First-principles data

InScO3 (space group R-3c) was studied in MACE-MPA-0+D3(BJ) (machine-learned potential), where its wavenumber of the lowest-lying optical phonon at the Brillouin zone centre (negative if imaginary) equals -158.8 cm⁻¹.
Within PBEsol, Mg2ZnO3 (space group No. 164) (uniaxial [0001] strain of -1.5%) (remark: without LO-TO splitting) is found to have a maximum zone-center phonon frequency (no LO-TO splitting) of 619 cm⁻¹.
Within r²SCAN, TaNbO5 (space group No. 10) (strained +1.5% in shear between [001] and [010]) (remark: doubtful: the cells may differ in a second way, such as a distortion that only some of them made, so their differences needn't come from the stated change) is found to have a calculated band gap of 2.27 eV.
1T-HfSe2 (space group P-3m1) (+2.4% shear strain between [11-20] and [0001]) was studied in PBE0, where its calculated band gap equals 1.59 eV. In the lab, unstrained HfSe2 (P-3m1) shows a band gap of 1.13 eV.
Within PET-OMat-S (machine-learned potential), RuNbO4 (space group Cmmm) is found to have a Hill-averaged shear modulus G_H of 78.13 GPa, an E_VRH of 209.1 GPa, a ν_H of 0.338, an isotropic aggregate V_P of 7.188 km/s, a v_t (polycrystal) of 3.555 km/s and an elastic-constant Debye temperature T_D of 525.6 K.
Within PET-OMat-S (machine-learned potential), IrCo2NiSi8 (space group No. 160) is found to have an elastic stiffness constant C44 of 50.42 GPa.
HfC (space group No. 194) was studied in PBE, where its density of states within about 0.2 eV of the Fermi energy equals 0.087 states/eV per atom.
Within PBEsol, CdZnSn2O6 (space group No. 146) is found to have a cell volume per atom of 12.1 Å3/atom.
InGaS3 (space group R32) (+1.6% biaxial strain in the (0001) plane, other dimensions held) was studied in PBEsol, where its mean nearest-neighbour distance equals 2.505 Å, its minimum distance from Ga to its nearest neighbors equals 2.454 Å and its longest Ga–X distance (X = first-shell neighbor) equals 2.551 Å.
Within GW (G₀W₀@PBE), RbH (space group No. 225) (at the lattice parameters of CsH) is found to have a calculated smallest valence-to-conduction band gap at the same k-point of 5.272 eV. In experiments on unstrained RbH (Fm-3m), the optical gap is 4.91 eV (at an unstated temperature, by optical transmission).
Within PBE, Ba3Ti2SnO9 (space group No. 38) is found to have a calculated smallest valence-to-conduction band gap at the same k-point of 2.442 eV.
Within PBE, h-MgO (space group No. 194) (-1.6% equibiaxial strain in (11-20)) is found to have a cell volume per atom of 11.2 Å3/atom. In the lab, unstrained MgO (Fm-3m) shows a volume of 9.34 Å³/atom (diffraction).
β′-AgZn was studied in PBEsol, where its volumetric mass density equals 9.488 g/cc, its mean nearest-neighbour distance equals 2.700 Å, its length of lattice vector a equals 3.118 Å and its average of the 8 shortest interatomic distances from the Zn site equals 2.700 Å. In experiments on it, a = 3.162 Å (CsCl type (B2)).
Zr4CoAg (space group No. 97) was studied in MACE-MPA-0 (machine-learned potential), where its wavenumber of the lowest-lying optical phonon at the Brillouin zone centre (negative if imaginary) equals 39.61 cm⁻¹.
Within PBEsol, MgZn3O4 (space group P3m1) (+1.2% biaxial strain in the (0001) plane) (remark: doubtful) is found to have a mean clamped-ion dielectric constant of 4.561 and a mean long-wavelength refractive index of 2.136.
Within EAM (force field), NiAl2 (space group No. 164) (remark: doubtful: it relaxed to a cell whose proportions differ from the given one's by over 8%) is found to have a wavenumber of the lowest-lying optical phonon at the Brillouin zone centre (negative if imaginary) of 109.6 cm⁻¹.
Within PBEsol+U, O3-NaCoO2 (space group No. 166) is found to have a calculated band gap of 2.26 eV.
Within PET-OMAD-S (machine-learned potential), Cs4HgP2 (space group No. 166) is found to have a bulk modulus B_0 of 15 GPa.
GaAl2N2P (space group No. 4) was studied in PBE, where its cell volume per atom equals 13.6 Å3/atom.
TiSnS4 (space group No. 7) (-1.2% equibiaxial strain in (001)) was studied in PET-OMat-S (machine-learned potential) (remark: doubtful: it relaxed to a cell whose proportions differ from the given one's by over 8%), where its strain energy equals 1.126 meV per atom and its avg. in-plane stress (+ = tension) equals -0.703 GPa.
Within PBE, Cd2SnGeO6 (space group No. 146) (-1% equibiaxial strain in (0001)) is found to have a cell volume per atom of 11.8 Å3/atom.
Within PBE+D2, zinc blende SiGe (remark: doubtful: it includes the strain energy of another functional's geometry) is found to have a structural energy difference relative to the Cm form of 5.56 meV per atom.
Within PBEsol, Hf2Nb3N5 (space group R-3m) is found to have a wavenumber of the lowest-lying optical phonon at the Brillouin zone centre (negative if imaginary) of 87.86 cm⁻¹.
Within PBE, AgCrS2 (space group No. 160) (uniaxial [0001] strain of +2%) is found to have a cell volume per atom of 18.5 Å3/atom. As measured, unstrained AgCrS2 (R3m) has a volume of 18.11 Å³/atom (diffraction).